Simulation summary

Compound & Space group & System & Theory & Remark & Result & experimental value \\
\hline
SrAg2Ge2 & I4/mmm & on the lattice of SrNi2Ge2 & DFT (r2SCAN) & - & resistivity at 300 K 6.9 μΩ cm & - \\
YRu2GeSi & I4mm & - & PET-OMat-S (machine-learned potential) & - & lowest optical phonon at the zone centre (negative if imaginary) 122.9 cm⁻¹ & - \\
GaAl2As2Bi & Cm & at the lattice parameters of GaAl2As2Sb & GW (G0W0 from HSE06) & - & calculated band gap 1.39 eV & - \\
Ba4BiAs3O10 & P1 & at the lattice parameters of Ba4BiSb3O10 & HISS & - & calculated smallest direct gap 3.998 eV & - \\
FeSi2 & P4/mmm & (001) plane strained biaxially by -2.4% & rev-vdW-DF2 & - & volume 12.0 Å³/atom & unstrained FeSi2 (P4/mmm): volume = 12.88 Å³/atom (diffraction) \\
WCoPt & Imm2 & uniaxial strain ∥ [010]: +2% & PET-OMat-S (machine-learned potential) & without LO-TO splitting & highest zone-center phonon 209 cm-1 & - \\
BaCu2P2 & P4/nmm & - & hybrid DFT (HSE06) & - & volume 18.2 Å³/atom & - \\
Rb4Pt2S2TeSe & Cm & - & DFT (r2SCAN) & - & lowest optical phonon at the zone centre (negative if imaginary) 45.59 cm⁻¹ & - \\
C15 ZrCr2 & Fd-3m & - & HSEsol & without LO-TO splitting & highest zone-center phonon 337 cm-1 & - \\
Au2HgSnSeTe3 & Cm & - & SG4 & - & formation energy -0.05 eV/atom & - \\
Al4CO4 & Cmc21 & uniaxial strain ∥ [010]: -1% & hybrid DFT (HSE06) & - & calculated smallest direct gap 5.355 eV & - \\
CuC2N2Se2 & P-1 & at the lattice parameters of CuC2N2S2 & r²SCAN+D4 & - & largest spin moment on one atom 0.498 μB & - \\